Ga3Ru3Ti [No. 63] by DFT-r2SCAN -> density ρ 9.54 g/cm³, decomposition energy ΔEd (compound minus competing phases) 25 meV atom⁻¹, E_coh 5.14 eV/atom, density of states at the Fermi energy 0.39 per eV per atom
WNb5Li6OF35 [No. 1], (001)-oriented surface by band alignment in G0W0 (on r²SCAN's bands) -> G0W0 ionization potential 12.25 eV, G0W0 electron affinity of the most stable surface 4.08 eV
Y2C [P-3m1] by DFT-r2SCAN -> cell volume per atom 23.5 Å^3/atom; vs measured: Y2C (R-3m): volume 22.71 Å³/atom (diffraction)
Ga3AgMg6 [No. 11], (113)-oriented surface by DFT-r2SCAN -> surface formation energy 0.69 J/m²
Sc5Ti3N8 [R-3m], (01-12) surface by r²SCAN+rVV10 -> surface formation energy 1.68 J/m²
Sn2TiO6 [No. 136] by DFT-HSE06 -> computed smallest direct band-gap energy Eg,dir 3.58 eV, computed band gap with SOC 3.58 eV, density ρ 6.15 g/cm³, decomposition energy ΔEd (compound minus competing phases) 39 meV atom⁻¹
HfCeN2 [No. 166] by DFT-r2SCAN (remark: the magnetic order is undecided) -> total magnetic moment per atom 0.00 μ_B/atom
Ti5PtO12 [No. 22] by r²SCAN+U -> bulk elastic modulus 189 GPa
LaCo2Ge2 [I4/mmm] by DFT-r2SCAN -> density ρ 7.70 g/cm³, decomposition energy ΔEd (compound minus competing phases) -12 meV atom⁻¹, E_coh 4.77 eV/atom, density of states at the Fermi energy 0.64 per eV per atom
KBTeO5 [No. 33] by DFT-HSE06 -> computed smallest direct band-gap energy Eg,dir 4.12 eV
SnPtTe [No. 29] by DFT-r2SCAN -> formation energy -0.56 eV/atom
perovskite GaNdO3 by DFT-PBEsol -> f-electron excitation energy to the unoccupied bands in the Hubbard-I approximation 7.1 eV